Calculated properties

Formula & Symmetry & System & measured & Theory & Remark & Calculated bandgap energy [eV] \\
\hline
cristobalite-like BPO$_{4}$ & - & - & - & DD-r2SCANH & - & 12.11 \\
Ga$_{2}$BiP & I$\bar{4}$2d, #122 & - & - & HSE06 with spin-orbit coupling & - & 0.26 \\
Ca$_{23}$CuHf$_{4}$O$_{32}$ & Cm, #8 & - & - & r2SCAN0 & - & 4.49 \\
Na$_{2}$TlSb & Fm$\bar{3}$m, #225 & - & - & hybrid DFT (HSE06) & - & 0.79 \\
Sc3VO6 & Ia-3 & - & - & hybrid DFT (HSE06) & - & 3.17 \\
ZnGaPS & R3m, #160 & - & - & HSE06+D3 & - & 0.00 \\
Hf$_{15}$OsGe$_{16}$ & Cm, #8 & - & - & DFT (r2SCAN) & - & 0.00 \\
V$_{5}$Se$_{4}$ & I4/m, #87 & - & - & DFT (PBEsol) & - & 0.00 \\
Bi$_{2}$SbTe$_{3}$ & P$\bar{3}$m1, #164 & - & - & r2SCAN+D4 & - & 0.00 \\
InV$_{3}$O$_{9}$ & C2/c, #15 & - & - & hybrid DFT (HSE06) & - & 4.33 \\
BiO(NO$_{3}$) & Pcca, #54 & - & - & hybrid DFT (HSE06) & - & 4.12 \\
BaSb$_{2}$Se$_{4}$ & P2$_{1}$/c, #14 & - & - & hybrid DFT (HSE06) & - & 1.64 \\
Hg3ZnS4 & I-42m & start: HSE06 & - & GW (G0W0@HSE06) & - & 1.30 \\
Hf$_{14}$ZrTcO$_{32}$ & P1, #1 & - & - & DFT (r2SCAN) & - & 2.32 \\
Pr$_{2}$GeS & P4/mmm, #123 & - & - & hybrid DFT (HSE06) & 4f levels left out & 0.00 \\
Mg2Al2Se4S & P-3m1 & - & - & hybrid DFT (HSE06) & - & 2.40 \\
NiAgIn$_{4}$ & P4/mmm, #123 & - & - & DFT (r2SCAN) & - & 0.00 \\
MgCd$_{3}$S$_{4}$ & Pmn2$_{1}$, #31 & - & - & hybrid DFT (HSE06) & - & 2.78 \\
Ba$_{2}$Be$_{2}$P$_{3}$ & C2/m, #12 & - & - & hybrid DFT (HSE06) & - & 0.00 \\
Bi4GeTe6S & P-3m1 & - & - & hybrid DFT (HSE06) & without spin-orbit coupling & 0.76 \\
SnF4 & I4/mmm & - & - & r2SCAN+rVV10 & - & 4.20 \\
YBiO3 & R3c & - & YBiO3 (defective fluorite-type cubic, Fm-3m): smallest direct gap = 3.6 eV (film, spectroscopic ellipsometry and optical transmission) & hybrid DFT (HSE06) & - & 4.30 \\
MgPt2Al & P4/mmm & - & - & DFT (r2SCAN) & - & 0.00 \\
CaZnOS & P6$_{3}$mc, #186 & - & optical gap = 4.5 eV (the peak of the host exciton's band, not its onset, at 10 K, by luminescence excitation spectroscopy, on a powder) & DD-RSH-CAM with spin-orbit coupling & - & 4.94 \\